DFT results

Formula  Space group  System  Method  Calculated band gap [eV]  expt.
GaNbO4 (gallium niobate)  I-4  uniaxially strained by +2% along [110]  DD-RSH-CAM  9.4  -
SiSe2 (silicon diselenide)  I-42d  ε_biax = +3.6% in the (001) plane  OFR2  2.6  unstrained SiSe2 (phase not stated): band gap = 2.4 eV
La2InSn3Al4  Amm2  -  DFT-HSE06  0.0  -
LaPdGa  Imm2  -  DFT-HSE06  0.0  -
Ti3NbCN3  P4/mmm  -  DFT-HSE06  0.0  -
TaIrCoAl  R3m  -  DFT-HSE06  1.1  -
HfZr4  I4/m  -  DFT-HSE06  0.0  -
W2Ru  Cmmm  -  DFT (LDA)  0.0  -
H2InCl5  P1  on the lattice of H2GaCl5  evGW0@r2SCAN  6.8  -
Ru5Pt  P-62m  -  DFT-r2SCAN  0.0  -
Ba2SrMgS4  P2/m  -  DFT-r2SCAN  2.4  -
Bi2O2Te (bismuth oxytelluride)  I4/mmm  uniaxially strained by +3% along [001]  DFT-HSE06  0.0  -
Sr2CaMgZn2N4  Amm2  -  LC-ωPBE  6.0  -
SrTiO3 (STO)  R-3c  -  DFT-HSE06  3.4  SrTiO3 (Pm-3m): band gap = 3.2 eV (bulk)
Ga3AlP3As  Cm  -  DFT-HSE06  2.1  -
PtSBr2  P21/m  -  DFT-HSE06  2.1  -
ZrMoGe4  Cmmm  -  DFT-HSE06  0.0  -
Al2InGa2As5  Cm  -  DD-PBE0  1.2  -
MgBeC4  Cmmm  -  TASK  2.5  -
Hg4ZnSeTe4  R3m  -  DFT-HSE06  0.0  -
Ag2CdSiSSe3  Cm  ε_biax = +1% in the (001) plane  DFT-PBEsol  0.4  -
Sr2GeSe4  P2_1/m  using the Sr2GeS4 cell parameters  DFT-r2SCAN  1.6  unstrained Sr2GeSe4 (Ama2): band gap = 2.0 eV (optical)
AgNbO3 (silver niobate)  P4mm  -  M05-2X  6.2  AgNbO3 (phase not stated): band gap = 2.8 eV (approximate)
Lu2AgO2  I4/mmm  -  DFT-r2SCAN  0.0  -
Hf3W2  R-3m  using the Ta3W2 cell parameters  DFT-HSE06  0.0  -
ZrIrCu  Cmcm  at 20 GPa  DFT-HSE06  0.0  -
ScNaS2  R-3m  using the ScInS2 cell parameters  r2SCAN0  3.6  -
HgZn3OTe3  R3m  -  DFT-HSE06  0.0  -
Ti3WCu2  P4/mmm  -  DFT (LDA)  0.0  -
rhombohedral tricalcium silicate  R3m  uniaxially strained by -0.5% along [0001]  optB88-vdW  3.4  -
CdZnSSe  Pm  -  DFT-HSE06  2.0  Cd0.5Zn0.5S0.5Se0.5 (wurtzite, P63mc): band gap = 2.43 eV (film, 300 K, optical transmission)
Hf3Al2B4  R32  -0.8% uniaxial strain along [1-100]  DFT-HSE06  0.0  -